{"compound": "La3Ni2Sn7", "space_group": "Cmmm", "system": "-2.4% uniaxial deformation along [010]", "method": "GGA-PBEsol", "remark": "doubtful", "energy relative to the unstrained cell [meV/atom]": 5.619}
{"compound": "Ba7Bi3S2", "space_group": "I4/mmm", "method": "r²SCAN", "volume [Å³/atom]": 44}
{"compound": "WCo8", "space_group": "I4/mmm", "method": "r²SCAN", "volume [Å³/atom]": 11}
{"compound": "Mg4NiRhFe2Sb4", "space_group": "I222", "method": "GGA-PBEsol", "density of states within about 0.4 eV of the Fermi level [states/eV per atom]": 0.610, "spin polarisation near the Fermi level [%]": -19.14, "largest spin moment on one atom [μB]": 2.065}
{"compound": "ordered Hg0.2Mg0.8S", "space_group": "I-4", "system": "+4.5% uniaxial deformation along [110]", "method": "GGA-PBEsol", "volume [Å³/atom]": 23}
{"compound": "GaSe", "space_group": "Fm-3m", "method": "GGA-PBEsol", "volume [Å³/atom]": 20, "experiment": "GaSe (P63/mmc): volume = 24.13 Å³/atom (diffraction)"}
{"compound": "ZrCo5Al2", "space_group": "R-3m", "method": "GGA-PBEsol", "remark": "doubtful", "lowest optical phonon at the zone centre (negative if imaginary) [cm⁻¹]": 133.2}
{"compound": "ordered CuInSi0.5Ge0.5Se4", "space_group": "C2", "method": "SevenNet-0+D3(BJ) (machine-learned potential)", "formation energy [eV/atom]": -0.4}
{"compound": "AlB2N2P", "space_group": "P3m1", "system": "at 2 GPa", "method": "HSE", "calculated smallest direct gap [eV]": 1.905}
{"compound": "Mn4Co5", "space_group": "I4/mmm", "method": "HSE", "net magnetic moment [μB/atom]": 2.6}
{"compound": "LiYbCu2P2", "space_group": "P-3m1", "method": "r2SCAN+rVV10", "volume [Å³/atom]": 15}
{"compound": "Eu2InBi5", "space_group": "I4/mmm", "method": "HSE", "remark": "not the ground state", "elastic constant C13 [GPa]": 38.73, "elastic constant C33 [GPa]": 51.39, "elastic constant C44 [GPa]": 21.91, "largest spin moment on one atom [μB]": 6.991, "Poisson's ratio (Hill average)": 0.348, "longitudinal speed of sound in a polycrystal [km/s]": 2.557}
{"compound": "W2MoVTe8", "space_group": "P3m1", "system": "-0.75% biaxial strain in the (0001) plane", "method": "rev-vdW-DF2", "calculated band gap [eV]": 0.0}
{"compound": "Pb4MnSe2Te3", "space_group": "I4mm", "method": "r2SCAN+rVV10", "remark": "not the ground state", "net magnetic moment [μB/atom]": 0.5}
{"compound": "BaCdPt", "space_group": "P4/nmm", "system": "+2.4% biaxial strain in the (001) plane", "method": "PET-OMAD-S (machine-learned potential)", "volume [Å³/atom]": 27}
{"compound": "C14H8Se2", "space_group": "P2_1/c", "method": "GW (G₀W₀@r2SCAN)", "calculated smallest direct gap [eV]": 4.167}
{"compound": "Ca3Au2Zn2Sb4", "space_group": "P-3m1", "method": "HSE03", "calculated band gap [eV]": 0.0}
{"compound": "In3Ga2AsSb4", "space_group": "Imm2", "method": "PET-MAD-S 1.6 (machine-learned potential)", "shear modulus (Hill average) [GPa]": 25.07, "Young's modulus (Hill average) [GPa]": 63.86, "Poisson's ratio (Hill average)": 0.274, "Vickers hardness (empirical estimate) [GPa]": 3.786, "longitudinal speed of sound in a polycrystal [km/s]": 3.797, "transverse speed of sound in a polycrystal [km/s]": 2.120}
{"compound": "ordered Sn0.25Ge0.5Si0.25Te2", "space_group": "P-4", "method": "HSE", "calculated band gap [eV]": 0.7}
{"compound": "Zr3TaPt4Pd8", "space_group": "I4/mmm", "method": "GGA-PBEsol", "formation energy [eV/atom]": -0.8}
{"compound": "MgCrMn2B4", "space_group": "Pmmm", "method": "HISS", "calculated band gap [eV]": 0.0}
{"compound": "ZrIr7", "space_group": "Fm-3m", "method": "PET-OMat-S (machine-learned potential)", "lowest optical phonon at the zone centre (negative if imaginary) [cm⁻¹]": 88.58}
{"compound": "ordered Mg0.6Hg0.4Se0.2Te0.8", "space_group": "R3m", "system": "+2% biaxial strain parallel to (0001), zero out-of-plane strain", "method": "r²SCAN", "mean electron effective mass [m_e]": 0.08}
{"compound": "ordered Cd0.25Zn0.75O", "space_group": "P-4m2", "system": "-2.25% biaxial strain parallel to (001)", "method": "HSE", "lattice constant a [Å]": 3.240, "lattice constant c [Å]": 9.796, "density [g/cm³]": 6.014, "mean distance to the nearest neighbour [Å]": 2.009, "shortest distance from O to its first shell of neighbours [Å]": 1.984, "longest distance from O to its first shell of neighbours [Å]": 2.182}